Simulation summary

1. TaNb2Si2 [P4/mbm], (101) surface, 12.3 Å film: r2SCAN E_surf 2.60 J m⁻²
2. tetragonal Pt₅Zn₄Ga [P4/mmm, tetragonal], (101) slab, 5.6 Å slab: r2SCAN density of states within about 0.2 eV of the Fermi energy 0.275 states/eV per atom
3. SrZnF4 [I41/a], (001) surface, 11.6 Å film: HSE06 calculated direct gap Eg,dir 7.226 eV
4. chalcopyrite AgAlS₂: HISS calculated widest band gap in the vicinity of the Fermi level 3.772 eV, calculated HOMO-LUMO energy gap ΔEHL 3.772 eV; vs expt.: band gap = 3.13 eV (single crystal, room-temperature gap)
5. monoclinic NbMo₂Pt₄Al₄ [Cm, monoclinic]: LDA (remark: doubtful: the average over energy may be far from the value at the Fermi level itself, and can even change the other way) density of states within about 0.4 eV of the Fermi energy 0.607 states/eV per atom
6. orthorhombic CaTi₂O₄ [Cmcm, orthorhombic], Y substitutional on Ca (YCa), substitution level 1/6: PBEsol+DMFT largest long-lived d-shell local moment in the paramagnetic state 0.314 μB, largest unscreened (instantaneous) d-shell local moment 1.380 μB
7. rhombohedral Mn₃Co₃Si₂ [R3m, rhombohedral], (112̄0) slab, 5.9 Å slab: HSE03 work function 4.27 eV
8. monoclinic Ca₂PbSnO₆ [P2₁/c, monoclinic], (010) slab, 8.7 Å slab: AM05 (remark: doubtful: it includes the strain energy of another functional's geometry) E_surf 1.17 J m⁻²
9. monoclinic Ga₃NPSb [Cm, monoclinic], (010) slab, 5.6 Å slab: HISS valence band maximum below the vacuum level 5.76 eV
10. InB4Sb5 [Cm]: HSEsol density of states within about 0.4 eV of the Fermi energy 0.105 states/eV per atom
11. monoclinic CdBiS₂Cl [C2/m, monoclinic]: GW (G0W0 from r²SCAN) calculated widest band gap in the vicinity of the Fermi level 2.741 eV, calculated HOMO-LUMO energy gap ΔEHL 2.741 eV
12. tetragonal Ga₃B₄P₇ [I4̄m2, tetragonal], Sn substitutional on B (SnB) (site 1 of 2), dopant: Sn, 25%: HSE06 calculated widest band gap in the vicinity of the Fermi level 0.584 eV, calculated HOMO-LUMO energy gap ΔEHL 0.000 eV
13. orthorhombic Mn₂Fe₄CoNi₂Pd₃ [Pmm2, orthorhombic]: PBEsol magnetization M 1.85 μB per atom
14. rhombohedral KNbO3 [R3m], Ag substituting for Nb, 1 in 7: r²SCAN+rVV10 substitution energy E_sub 13.12 eV
15. trigonal Pt₂In₃ [P3̄m1, trigonal]: r²SCAN+SOC density of states within about 0.4 eV of the Fermi energy 0.218 states/eV per atom
16. orthorhombic In₂SeS [Imm2, orthorhombic], freestanding sheet, 1 ML: r²SCAN+D3(BJ) energy of cleavage 0.26 J m⁻²